DFT results

- GaGe₂SbSe₅ (space group No. 156): DFT-HSE06 calculated energy gap 0.3 eV
- fergusonite LaNbO4 (space group C2/c), +1.5% biaxial strain in the (001) plane: optB88-vdW calculated energy gap 3.8 eV; vs measured: LaNbO4 (C2/c): optical gap = 4.35 eV (from a fit that allows for excitons, at an unstated temperature, by diffuse reflectance, on a powder)
- t-HfO₂: GW (G0W0 from LDA) calculated energy gap 6.5 eV; vs measured: HfO2 (monoclinic, P21/c): band gap = 6.0 eV (approximate)
- MnCs₂F₆ (space group No. 225): DFT-PBEsol calculated energy gap 2.5 eV
- 3R-TaS₂ (space group No. 160): LDA (VWN) calculated energy gap 0.0 eV
- PbCl2 (space group P42/mnm), on the lattice of PbBr2: PBE0@PBE calculated energy gap 4.9 eV; vs measured: unstrained PbCl2 (orthorhombic, Pnma): band gap = 4.86 eV (5 K, from n=1 and n=2 excitons, assumed hydrogenic, exciton series)
- AlGa₃Sb₄ (space group No. 8), +2.4% equibiaxial strain in (001): DFT-PBEsol calculated energy gap 0.0 eV
- PbSi₃Ge₄ (space group No. 38), shear strain of +4.5% between the [001] and [010] directions: TASK calculated energy gap 0.0 eV